First-principles data

HSEsol+SOC run on ZrNbAlC (P63mc) finished: cell volume per atom = 15.4 A^3/atom
HSE06 run on Ag3Co (I4/mmm) (remark: not the ground state) finished: density of states within about 0.2 eV of the Fermi energy = 0.254 states/eV per atom, spin polarization around the Fermi energy = -6.32 %, largest single-site spin moment (m_max) = 2.066 μB
r²SCAN+SOC run on Au3SnBiSb (Cmcm) finished: cell volume per atom = 23.9 A^3/atom
r²SCAN run on ordered PtSi0.25Ge0.75 (#25), fixed Sn4SiGe3 cell finished: softest optical mode frequency at q = 0 (negative if unstable) = -37.02 cm-1
TM run on rocksalt GaN (#225), (110)-plane biaxial strain: +3% finished: calculated minimum direct band gap = 1.905 eV [expt.: unstrained GaN (P63mc): band gap 3.36 eV (bulk)]
mBEEF run on Ca2 La1 Nb1 O6 (#148) finished: average electron effective mass = 1.18 m₀
PET-MAD-S 1.6 (machine-learned potential) run on Sc3HfZr2Ni6 (C2/m) (remark: without LO-TO splitting) finished: top zone-centre optical mode = 236 cm-1
r²SCAN run on LiNbO3-type MgTiO3, +2% biaxial strain in (10-10), no Poisson relaxation (remark: without LO-TO splitting) finished: top zone-centre optical mode = 776 cm-1 [expt.: unstrained MgTiO3 (R-3): highest zone-centre phonon 714 cm⁻¹ (powder, 293 K, Raman spectroscopy)]
optB88-vdW run on Au1 La1 S3 (#11) finished: cell volume per atom = 25.1 A^3/atom
r²SCAN run on Cu1 Ni2 Y3 (#123) finished: lattice parameter along the a axis = 3.396 angstrom, cell parameter along the c axis = 10.23 angstrom, ρ = 6.302 g/cc, ⟨dNN⟩ = 2.935 angstrom
PBE0 run on Ir1 Li1 S1 Se1 (#160) finished: calculated electronic band gap = 2.51 eV
PBEsol run on CaMg3AsSe2Cl (Immm) finished: average electron effective mass = 0.32 m₀